Computed values

According to r²SCAN, rhombohedral aluminum carbide (+1% uniaxial strain parallel to [11-20]) has a volume of 11 Å³/atom. When unstrained Al4C3 (R-3m) is measured, the volume is 11.42 Å³/atom (diffraction).
According to PET-OMat-S (machine-learned potential), InSn$_{2}$Te$_{3}$ (#12) has a volume of 32 Å³/atom.
According to PBEsol, ZrMo3C4 (I4/mmm) has a volume of 11 Å³/atom.
At the PBEsol level, ordered Ta$_{0.75}$Nb$_{1.25}$Mo (#139) shows a volume of 17 Å³/atom.
At the LDA level, monoclinic hafnium oxide shows a volume of 11 Å³/atom. Experiment gives it a volume of 11.53 Å³/atom (diffraction).
According to r²SCAN+D4, MgCd$_{2}$S$_{3}$ (#164) has a volume of 19 Å³/atom.
At the MS2 level, ScMnRhPt (#216) shows a volume of 16 Å³/atom.
At the r²SCAN level, Sr$_{2}$Ir$_{2}$GaGe (#99) shows a volume of 23 Å³/atom.
At the HSE12 level, L12 Ni3Sn (Pm-3m) shows a volume of 12 Å³/atom. Experimentally, it has a volume of 13.03 Å³/atom (diffraction).
According to PET-OMat-S (machine-learned potential), In$_{2}$Al$_{3}$P$_{4}$As (#160) has a volume of 23 Å³/atom.
At the PET-OMat-S (machine-learned potential) level, ordered Sn$_{0.25}$Si$_{0.75}$ (#44) shows a volume of 24 Å³/atom.
According to r²SCAN, OsSbS (#14) has a volume of 19 Å³/atom.
According to r²SCAN, Ga$_{3}$AlN$_{2}$Sb$_{2}$ (#35) has a volume of 19 Å³/atom.
At the PET-OMat-S (machine-learned potential) level, MoNbV$_{4}$ (#216) shows a volume of 15 Å³/atom.
At the r²SCAN level, Mo$_{4}$Cr (#87) shows a volume of 15 Å³/atom.
At the MACE-MPA-0 (machine-learned potential) level, Hf$_{2}$Ru (#123) shows a volume of 19 Å³/atom.
At the SevenNet-l3i5 (machine-learned potential) level, Mg$_{2}$Zn$_{2}$SnWO$_{8}$ (#12) shows a volume of 12 Å³/atom.
At the r²SCAN level, Ti$_{4}$CrC$_{4}$ (#87) shows a volume of 11 Å³/atom.
At the vdW-DF2 level, YScRuAg (#99) shows a volume of 22 Å³/atom.
At the r²SCAN level, Zr2CSb (R-3m) shows a volume of 18 Å³/atom.
At the LDA level, IrRh2 (P-3m1) shows a volume of 14 Å³/atom.
According to PBEsol, zinc-blende beryllium sulfide has a volume of 14 Å³/atom.
According to r²SCAN, Hf2GeN4 (I-42d) (-1.2% uniaxial strain along [001]) has a volume of 13 Å³/atom.
At the PBEsol level, LaAuTe$_{2}$ (#58) shows a volume of 33 Å³/atom.
At the r²SCANh level, Ta$_{3}$Nb$_{3}$As$_{3}$Sb$_{2}$P (#5) (biaxial ε$_{∥}$ = -1.5%, (001) plane) shows a volume of 18 Å³/atom.
According to PET-OMAD-S (machine-learned potential), hexagonal-diamond germanium (#194) has a volume of 23 Å³/atom. Experimentally, Ge (Fd-3m) has a volume of 22.64 Å³/atom (298 K, diffraction).
At the PET-MAD-S 1.6 (machine-learned potential) level, molybdenum diarsenide (#12) (biaxial ε$_{∥}$ = +1.6%, (001) plane) shows a volume of 18 Å³/atom. As measured, unstrained MoAs2 (C2) has a volume of 16.77 Å³/atom (diffraction).
According to HISS+SOC, ordered PbSe$_{0.8}$Te$_{0.2}$ (#166) (biaxial ε$_{∥}$ = +1%, (0001) plane) has a volume of 30 Å³/atom.
According to PET-OMat-S (machine-learned potential), Ca$_{2}$Os$_{2}$Ge$_{2}$C (#12) has a volume of 18 Å³/atom.
At the PBEsol level, Cu$_{2}$Ta$_{3}$ (#164) shows a volume of 16 Å³/atom.
According to r²SCAN+rVV10, TiCu$_{5}$ (#65) has a volume of 12 Å³/atom.
According to r²SCAN+rVV10, Cd$_{3}$S$_{2}$Se (#15) has a volume of 21 Å³/atom.